compound; symmetry; measured; functional; remark; result
titanium aluminium carbide 312 MAX phase; -; shear modulus 124 GPa, Young's modulus 297 GPa, Poisson's ratio 0.2 (295 K, pulse-echo ultrasound); revPBE+D3; -; "aggregate shear modulus 146 GPa; isotropic modulus of elasticity E 343 GPa; ν (polycrystalline) 0.177; C11 388 GPa; C12 81.6 GPa; C13 80.3 GPa"
monazite-type strontium chromate(VI); -; volume 14.26 Å³/atom (diffraction); r2SCAN+rVV10; -; mean atomic volume 14.0 A^3/atom
2H-tungsten(IV) selenide; -; a = 3.29, c = 12.97 Å (diffraction); optB88-vdW; -; "lattice constant a 3.330 Å; lattice parameter c 13.233 Å"
orthorhombic CeNiC₂; Amm2; -; r2SCAN; in its own antiferromagnetic order; net magnetization 0.00 μ_B/atom